Compound	Space group	System	Method	Cell volume per atom [Å3/atom]	experimental value
Al₂GaP₂As	I-4m2	-	GFN1-xTB (tight binding)	21.8	-
wurtzite AlN	P63mc	-1.2% biaxial strain in the (0001) plane	r2SCAN+D4	10.1	unstrained AlN (P63mc): volume 10.43 Å³/atom (diffraction)
YSc₂InN₄	Cmmm	-	PBEsol	12.4	-
CaIrSi₃	I4mm	-	PBE	17.6	-
Sc₂GaN₃	Immm	-	r2SCAN	10.9	-
2H-SiC	P6₃mc	biaxially strained by -0.8% in the (11-20) plane	r2SCAN+D4	10.1	unstrained SiC (P63mc): volume 10.34 Å³/atom (diffraction)
RuWN	P4/nmm	-	PBE	11.6	-
BaPd2As2	Fmmm	-	PET-OMat-S (machine-learned potential)	21.6	-
NiSi₃P₄	I-42m	-	PBEsol	17.2	volume 17.22 Å³/atom (diffraction)
sphalerite ZnSe	-	biaxially strained by -1% in the (111) plane	PBEsol	22.0	unstrained ZnSe (F-43m): volume 22.55 Å³/atom (diffraction)
AgPdSn₂	P-3m1	-	r2SCAN	21.5	-
Mg₃BiSb	C2/m	-	PET-OMAD-S (machine-learned potential)	26.6	-
beta-PbO₂	P4₂/mnm	-	PBE	14.8	volume 13.88 Å³/atom (diffraction)
γ-MoC	P-6m2	at 2.5 GPa	PBEsol	10.1	-
C15 YIr₂	-	-	PET-OMat-S (machine-learned potential)	18.1	volume 17.75 Å³/atom (diffraction)
zinc-blende CdTe	-	biaxially strained by +3% in the (001) plane	r2SCAN	35.8	unstrained CdTe (F-43m): volume 34.01 Å³/atom (diffraction)
Cs₂TeI₆	Fm-3m	-	SevenNet-0 (machine-learned potential)	48.9	-
LuCu2Si2	I4/mmm	-	PET-MAD-S 1.6 (machine-learned potential)	15.0	-
B20 PtAl	P2₁3	under 7.5 GPa pressure	LDA	13.7	-
B1 YAs	-	-	PBE	24.7	volume 24.21 Å³/atom (diffraction)
CaF2-type NiSi₂	-	-2.25% uniaxial deformation along [001]	r2SCAN	13.0	unstrained NiSi2 (Fm-3m): volume 13.17 Å³/atom (diffraction)
VWCN	P3m1	-	MACE-MPA-0 (machine-learned potential)	9.6	-
TaW₃	Pm-3m	-	PBEsol	16.5	-
GaBP2	P-4m2	-0.5% biaxial strain in the (001) plane	optB88-vdW	15.8	-